Calculated properties

r²SCAN+rVV10 gives Ba2TeS in R3m an electron DOS effective mass of 1.3 m0, a conduction-band effective DOS at 300 K of 3.6e+19 cm^-3, an energy offset of the second conduction band from the first of 1.67 eV, an effective mass of holes of 1.8 m0, a m*_DOS,h of 3.3 m0 and an effective density of states in the valence band at 300 K of 1.5e+20 cm^-3.

DFT-r2SCAN predicts that MoNi6Al in P4/mmm has an unscreened Drude plasma frequency ħω_p of 2.77 eV, a minimum principal-axis bare plasma energy ħω_p,min of 2.29 eV, a lowest volume plasmon energy E_p of 13.15 eV, a Q_LSP (−ε′/ε″) at 633 nm of 0.27, a total solar absorptance of an opaque surface of 34 % and a VLT (10 nm film) of 12 %.

r²SCAN+rVV10 predicts that CaLa5Se6 in C2/m has a σ_abs/V for a small spherical nanoparticle in water at λ = 400–700 nm of 25 μm²/μm³ and a σ_abs/V for a small spherical nanoparticle in water at λ = 700–1350 nm of 27 μm²/μm³.

DFT-r2SCAN gives Cs2LiTlF6 in Fm-3m a d_NN(Li–F) of 2.19 Å, a d_NN(Tl–F) of 2.19 Å and a d_NN(Cs–F) of 3.10 Å.

r²SCAN+U predicts that Cu8Fe2O5(PO4)4 in C2 has a shear modulus G of 52.3 GPa, a Young modulus of 135 GPa, a transverse contraction ratio of 0.29, a D_calc of 4.33 g/cm^3, a B of 100 GPa and a universal anisotropy factor A_U of 0.31.

r²SCAN+rVV10 predicts that Y3In3ZrTe8 in R-3m has a bulk modulus B of 29 GPa.

DFT-r2SCAN gives La2IrGa12 in P4/nbm a D(E_F) with spin-orbit interaction of 0.21 per eV per atom.

DFT-r2SCAN gives Hf2CrIr in Fm-3m an interband contribution to ε_2 at 3 eV of 17 and an interband contribution to ε_2 at 5 eV of 9.5.

DFT-r2SCAN gives MgZn6Ga in Pmm2 a NN Zn–Zn separation of 2.53 Å, a d_NN(Zn–Ga) of 2.78 Å and a d_NN(Mg–Zn) of 2.80 Å.

DFT-r2SCAN gives ScIrGaAl4 in P4/mmm an E_form of -0.70 eV atom⁻¹.

DFT-r2SCAN predicts that LaSbO2Se in Cmcm has a d_NN(Sb–O) of 2.12 Å, a d_NN(La–O) of 2.54 Å and a d_NN(La–Se) of 3.10 Å.

r²SCAN+U gives CoCrV4O12 in P1 an effective density of states in the valence band at 300 K of 1.3e+20 cm^-3, an energy separation to the next valence band of the same spin of 1.31 eV and a splitting between the highest spin-up and highest spin-down valence states of 2.07 eV.

DFT-r2SCAN gives Na2BaPa2O7 in I4/mmm an ab-plane hole mass of 1.1 m0 and a m*_h,∥c of 8.8 m0.

DFT-r2SCAN gives Sc2NiPd in P4/mmm an absolute value of eQV_zz/h at the nickel nucleus of 2.09 MHz, a highest nuclear quadrupole resonance frequency of nickel of 1.04 MHz, an EFG V_zz (Pd) of 1.41 ×10²¹ V/m², a quadrupole asymmetry parameter for palladium of 0.00, an absolute value of eQV_zz/h at the palladium nucleus of 22.5 MHz and a highest nuclear quadrupole resonance frequency of palladium of 6.75 MHz.

DFT-r2SCAN predicts that Lu2NiSn6 in Cmmm has a volume of 23.3 Å^3/atom. In the lab, it shows a volume of 23.24 Å³/atom (diffraction).

DFT-r2SCAN predicts that Gd2Sc2Ga2O in I4/mmm has a magnetization M of 0.00 μB per atom.